## Cd$_2$AsCl in R3m, under biaxial strain of +2.4% in the (0001) plane
DFT (PBE) results
energy difference ΔE with respect to the unstrained lattice: 8.315 meV per atom
⟨σ$_∥$⟩ (tension positive): 1.747 GPa

## SrInVO4 in Pnma
PBE+U results
mean atomic volume: 12.8 Å³ per atom

## Ni$_8$GeSi$_7$ in Pm, under biaxial strain of +1.5% in the (100) plane
SevenNet-0 (machine-learned potential) results
mean atomic volume: 12.5 Å³ per atom

## CuMn$_4$AlSe$_8$ in F-43m
DFT (PBE) results
D(E) averaged from about 0.4 eV below to about 0.4 eV above E$_F$: 0.457 states/eV per atom
electron spin polarization in an energy window around E$_F$: 57.42 %
largest local spin magnetic moment μ$_{spin}$: 3.778 μB

## W$_6$RuPt in P4/mmm
DFT (PBEsol) results
D(E) averaged from about 0.2 eV below to about 0.2 eV above E$_F$: 0.914 states/eV per atom

## Pb$_5$TiV$_4$O$_{15}$ in Cmm2
PBE+U results
a: 5.423 angstrom
b: 27.11 angstrom
cell length c: 4.907 angstrom

## rock-salt SnP in Fm-3m, -3% uniaxial strain along [001]
MACE-MPA-0 (machine-learned potential) results
remark: without LO-TO splitting
ω$_{max}$(Γ): 195 cm^-1

## rock-salt YN in Fm-3m
DFT (PBEsol) results
remark: doubtful: the gap is so narrow that the bands may be crossed or inverted
calculated band gap: 0.07 eV
experiment: band gap 1.5 eV

## β-SiC, +0.75% [110] uniaxial strain
DFT (PBEsol) results
mean atomic volume: 10.4 Å³ per atom
experiment: unstrained SiC (F-43m): volume 10.35 Å³/atom (diffraction)

## Ti$_2$Ni in Fd-3m, pressure: 3 GPa
MEAM (force field) results
mean atomic volume: 14.3 Å³ per atom
experiment: Ti2Ni (Fd-3m) at ambient pressure: volume 15.11 Å³/atom (diffraction)

## ZnCdO2 in P4/mmm
PW91 results
remark: doubtful: it includes the strain energy of another functional's geometry
formation energy per atom: -1.07 eV atom⁻¹

## Co$_4$GeSi$_3$ in R3, pressure: 12 GPa
DFT (r2SCAN) results
mean atomic volume: 10.4 Å³ per atom

## NiCu4Al5 in C2/m, on the lattice of AgCu4Al5
DFT (PBE) results
mean nearest-neighbour distance: 2.506 angstrom
mean Ni-site bond distance (CN = 10): 2.572 angstrom

## Al$_4$Se$_3$S in P3m1
rVV10 results
directionally averaged hole effective mass (harmonic mean): 0.436 m_e

## Ga$_5$AlAs$_6$ in Cm
GFN1-xTB (tight binding) results
bulk modulus B: 55 GPa

## Ta$_3$NbN$_4$O$_4$ in Cm, +3% equibiaxial strain in (001), other strain components zero
HSE06@PBE results
calculated minimum direct band gap: 3.402 eV

## elpasolite K$_2$NaCrF$_6$
PBE+U results
calculated band gap on the k-point mesh, which may exceed the true gap (0 if below 0.1 eV): 4.23 eV

## MoRh$_3$ in Pm-3m, lattice fixed to that of NbRh$_3$
PBEsol+SOC results
D(E) averaged from about 0.2 eV below to about 0.2 eV above E$_F$: 0.966 states/eV per atom
mean carrier speed at the Fermi energy: 3.705 10⁵ m/s

## ZrNBr, nanosheet
DFT (PBEsol) results
electron affinity (EA): 4.63 eV

## Ge$_2$BiSbTe$_5$ in R3m, under biaxial strain of -1% in the (0001) plane
rev-vdW-DF2 results
energy difference ΔE with respect to the unstrained lattice: 1.679 meV per atom
⟨σ$_∥$⟩ (tension positive): -0.778 GPa

## CoV$_2$Se$_4$ in C2/m
DFT (r2SCAN) results
a: 12.73 angstrom
b: 3.387 angstrom
cell length c: 6.103 angstrom
density ρ: 6.729 g/cm³
mean nearest-neighbour distance: 2.415 angstrom
β (conventional cell): 116.6 °

## L10 NiFe in P4/mmm
revPBE results
mean atomic volume: 11.7 Å³ per atom
experiment: volume 11.49 Å³/atom (diffraction)

## CuPt-ordered Ga$_2$PAs in R3m
PBE+D3(BJ) results
remark: doubtful: it includes the strain energy of another functional's geometry
formation energy per atom: -0.34 eV atom⁻¹

## PbAs$_2$O$_6$ in P-31m
RPBE results
remark: without LO-TO splitting
ω$_{max}$(Γ): 663 cm^-1